Simulation summary

| Formula | Space group | System | Functional | Average volume per atom [Å^3/atom] | observed |
|---|---|---|---|---|---|
| orthorhombic ordered Ta1.5Nb0.5O5 | Amm2, No. 38 | at a pressure of 4.5 GPa | PET-MAD-S 1.6 (machine-learned potential) | 16.3 | - |
| cubic hafnium silicate | F-43m, No. 216 | - | PBE | 23.8 | HfSiO4 (I41/amd): volume 10.73 Å³/atom (diffraction) |